Simulation summary

OsRhPtNi (Pmmm) | AM05 | volume 13.2 Å³ per atom
tetragonal diiron boride (I4/mcm, no. 140) | DFT-PBEsol | volume 8.7 Å³ per atom; vs expt.: volume = 9.24 Å³/atom (diffraction)